* ZnGa$_{2}$S$_{2}$Se$_{2}$ [#35], neutral H interstitial defect ($\mathrm{H_{i}}$), 28 atoms per supercell, pure elements as reference: MACE-MPA-0 (machine-learned potential) formation energy 0.3 eV
* copper(II) oxide (CuO) [#131], (101) slab, slab thickness = 7.7 Å: PBE work function 5.4 eV; vs measured: CuO (C2/c): work function = 5.34 eV (photoelectric threshold of semiconductor, surface possibly not fully clean)
* MgCd$_{3}$Zn$_{4}$O$_{8}$ [#156]: PBE (remark: doubtful: it includes the strain energy of another functional's geometry) formation energy -1.4 eV per atom
* B2 MgY [#221]: r²SCAN lattice constant a 3.810 Å; vs measured: a = 3.796 Å (experiment quoted from Pearson's Handbook)
* Sr$_{2}$AlGaGe$_{2}$ [#25]: r²SCAN density 4.588 g/cm³, mean distance to the nearest neighbour 2.784 Å
* Ti6InAlC2 [P4/mmm], Zn substituting for Al, 1 in 4: MACE-MPA-0 (machine-learned potential) substitution energy 0.7 eV
* W$_{2}$MoReSeS$_{7}$, sheet: PBEsol (remark: doubtful: the cells may be in different spin or electronic states, so their differences needn't come from the stated change) energy of mixing from W2MoReS8 and W2MoReSe8 as such sheets -4.805 meV/atom
* Hf$_{4}$N$_{3}$ (100) surface [#139], slab thickness = 4.5 Å: PBEsol work function 2.7 eV